We ran r²SCAN+rVV10 on the (10-10) surface of In3Sn10Bi3 in P-62m (remark: perhaps lowered by a distortion) and found that its surface energy is 0.44 J/m².
When Zr3Sc2N4 in C2/m (spin-orbit: if heavy) is calculated with DFT (r2SCAN), the Allen–Dynes logarithmic average frequency is 31.7 meV, the intrinsic London penetration depth from r²SCAN, with any correction for spin-orbit coupling is 69 nm, the r2SCAN superconducting coherence length in the clean limit, including any spin-orbit correction is 651 nm and the λ⟨ω²⟩ (r2SCAN, with any SOC correction) is 644 meV².
When YPdAl in Pnma is calculated with r²SCAN with the coupling to phonons, the Sommerfeld constant from r2SCAN with any spin-orbit coupling correction included is 4.40 mJ/(mol K²).
We ran DFT (r2SCAN) on WHf3N6 in Cmc2_1 and found that its κ_lat along the a axis at 300 K from the phonon Boltzmann equation in r2SCAN is 6.47 W/m-K, its κph(300 K) parallel to b from the Peierls–Boltzmann equation at the r²SCAN level is 4.13 W/m-K, its κL along c at 300 K (r2SCAN-BTE) is 7.20 W/m-K, its Λ at κ_cum/κL = 0.5 (r2SCAN phonon BTE, 300 K) is 40.2 nm, its isotropic average of the lattice thermal conductivity tensor at 300 K without isotopic disorder (phonon Boltzmann equation, r2SCAN meta-GGA) is 5.95 W/m-K and its 4-phonon to total scattering rate ratio for heat-carrying modes (phonon BTE, r2SCAN, 300 K) is 4.2 %.
We ran r²SCAN+rVV10 on Zn3CdSe4 in I-42m and found that its formation energy from the elements is -0.80 eV per atom.
We ran DD-RSH-CAM with spin-orbit coupling on CdSiAsP in I212121 and found that its calculated minimum direct energy gap less the fundamental gap with the dielectric-dependent range-separated hybrid DD-RSH-CAM is 0.00 eV.
We ran DFT (r2SCAN) on AgO (silver(I,III) oxide) in P2_1/c and found that its κ_lat along the a axis at 300 K from the phonon Boltzmann equation in r2SCAN is 6.75 W/m-K, its κph(300 K) parallel to b from the Peierls–Boltzmann equation at the r²SCAN level is 5.31 W/m-K, its κL along c at 300 K (r2SCAN-BTE) is 8.26 W/m-K, its Λ at κ_cum/κL = 0.5 (r2SCAN phonon BTE, 300 K) is 12.0 nm, its isotropic average of the lattice thermal conductivity tensor at 300 K without isotopic disorder (phonon Boltzmann equation, r2SCAN meta-GGA) is 6.72 W/m-K and its 4-phonon to total scattering rate ratio for heat-carrying modes (phonon BTE, r2SCAN, 300 K) is 13.6 %.
Measurements on CaAl2O4 (P21/c) find a volume of 12.76 Å³/atom (diffraction). We ran DFT (r2SCAN) on CaAl2O4 (monocalcium aluminate) in Fd-3m and found that its volume per atom is 10.7 Å³ per atom.
When Au2Ca5 in C2/c is calculated with r²SCAN+rVV10, the incompressibility is 33 GPa.
When the (11-20) surface plane of Al4GaFe7 in P-3m1 is calculated with DFT (r2SCAN), the vacuum work function is 4.63 eV.
When PbSe (Fm-3m) is measured, the mean speed of sound is 1.805 km/s (polycrystal, 295 K, ultrasonic pulse-echo). When rock-salt PbSe in Fm-3m is calculated with DFT (r2SCAN), the Debye average elastic wave velocity (vm) is 2.05 km/s, the highest acoustic velocity v_max over all propagation directions is 3.99 km/s, the minimum sound velocity over all directions is 1.51 km/s, the acoustic impedance Z (polycrystal) is 27.1 MRayl and the minimum lattice thermal conductivity at 300 K (Cahill model) is 0.41 W/m-K.
We ran DFT (r2SCAN) on the (111) surface plane of AlPd6Y12 in Im-3 and found that its surface energy is 1.12 J/m².
When the (110) surface of Cs2Sb4O11 in C2/m is calculated with DFT (r2SCAN), the surface energy is 0.84 J/m².
When ZnLa3O in Imma is calculated with DFT (r2SCAN), the ρ(300 K) for 8 nm × 8 nm wire (r2SCAN, SOC-corrected where applicable) is 113.3 μΩ cm, the electron Drude lifetime τD at T = 300 K from r2SCAN, with spin–orbit correction if any is 5.9 fs, the electrical resistivity due to phonon scattering at 77 K in the Ziman approximation, using r2SCAN with any correction for spin-orbit interaction is 20.66 μΩ cm, the Drude plasma frequency from r2SCAN, SOC-corrected where applicable is 2.93 eV, the phonon-limited (1/ρ)(dρ/dT) at T = 300 K is 0.347 % per K and the ratio of worst-direction to best-direction resistivity in r2SCAN, after any SOC correction is 1.17.
We ran DFT (r2SCAN) on the (310) surface plane of CaSr3O4 in Pm-3m and found that its surface energy is 0.87 J/m².
When CdMg2TeSe2 in Cmc2_1 is calculated with AMSET without the carriers' screening of phonons (r²SCAN's bands fitted to HSE06's, with spin-orbit coupling), the polar optical phonon (POP) fraction of intrinsic hole scattering at 900 K is 94 %, the AMSET p-type PF_best/PF_worst at 900 K and the optimal doping for the best axis is 3.1, the maximum p-type power factor along the best axis at 900 K from AMSET is 6.0 μW/(cm K²), the AMSET electrical conductivity at 900 K for a hole concentration of 10¹⁹ cm⁻³ is 2 S/cm and the μp from AMSET at 900 K and 10¹⁹ holes/cm³ is 1 cm²/(V s).
When Sc2GeS in R-3m is calculated with hybrid DFT (HSE06), the magnetization M is 0.00 Bohr magnetons per atom.
We ran DFT (r2SCAN) on Cu2ZnSiS4 (copper zinc silicon sulfide) in Pc and found that its incompressibility is 86 GPa.
We ran DFT (r2SCAN) on PdMnGe in P-62m and found that its modulus of rigidity (G) is 36 GPa and its modulus of elasticity is 99 GPa.
We ran r²SCAN, at 300 K with vibrations on Al6Pd5 in P-3m1 and found that its V(300 K) from r2SCAN with phonon contributions is 15.21 Å³ per atom.
We ran r²SCAN+rVV10 on pyrite-type magnesium ditelluride and found that its magnetization M is 0.00 Bohr magnetons per atom.
We ran DFT (r2SCAN) on Ga6Co5Mn in Immm and found that its modulus of rigidity (G) is 69 GPa and its modulus of elasticity is 183 GPa.
We ran DFT (r2SCAN) on the (011) surface plane of Al3FeSr2O8 in P2_1 and found that its surface energy is 1.28 J/m².
When Ti2In3FeO10 in P2_1 is calculated with r²SCAN+U, the formation energy from the elements is -2.40 eV per atom.
When RuTeSe in P213 is calculated with r²SCAN+rVV10, quasi-harmonic to first order, the direction-averaged linear expansion coefficient αL(300 K) computed with the r2SCAN functional is 7.4 ×10⁻⁶ K⁻¹, the linear thermal expansivity α averaged from 300 K to 1000 K using the r2SCAN meta-GGA is 7.8 ×10⁻⁶ K⁻¹, the Grüneisen γ (300 K, r²SCAN) is 1.53 and the (∂P/∂T)_V at 300 K (r2SCAN) is 2.98 MPa/K.
When CuGeO3 (copper germanate) in P2_1/c is calculated with r²SCAN+U, the magnetization M is 0.00 Bohr magnetons per atom.
We ran DFT (r2SCAN) on antiperovskite PbSc3B and found that its modulus of rigidity (G) is 72 GPa and its modulus of elasticity is 169 GPa.
When TlZnGaO4 in R3m is calculated with hybrid DFT (HSE06), the HSE06 conduction-band complexity factor is 1, the effective mass m* of electrons along the axis of smallest mass from the HSE06 hybrid functional is 0.22 mₑ, the effective mass m* of electrons along the axis of largest mass from the HSE06 hybrid functional is 0.24 mₑ, the assured Fermi surface complexity factor for electrons from HSE06 is 1, the assured DOS mass md* for electrons from HSE06 is 0.22 mₑ and the smallest HSE06 direct gap between the first and second conduction bands near the band edge (up to 5 eV) is 3.44 eV.
When Ti3ZnN2 in P6_3/mmc is calculated with DFT (r2SCAN), the formation energy from the elements is -1.40 eV per atom.
When Pd5Se in C2/m is calculated with r²SCAN, from the optical spectrum, the plasma frequency ωp of the free electrons is 4.16 eV.
When V3B2 in P4/mbm is calculated with DFT (r2SCAN), the ρ(300 K) for 8 nm × 8 nm wire (r2SCAN, SOC-corrected where applicable) is 19.9 μΩ cm, the electron Drude lifetime τD at T = 300 K from r2SCAN, with spin–orbit correction if any is 30.4 fs, the electrical resistivity due to phonon scattering at 77 K in the Ziman approximation, using r2SCAN with any correction for spin-orbit interaction is 0.33 μΩ cm, the Drude plasma frequency from r2SCAN, SOC-corrected where applicable is 4.08 eV, the phonon-limited TCR at 300 K (r2SCAN, including any SOC correction) is 0.484 % per K and the ratio of worst-direction to best-direction resistivity in r2SCAN, after any SOC correction is 1.74.
When AlNiMn in P6_3/mmc is calculated with DFT (r2SCAN), the modulus of rigidity (G) is 68 GPa and the modulus of elasticity is 175 GPa.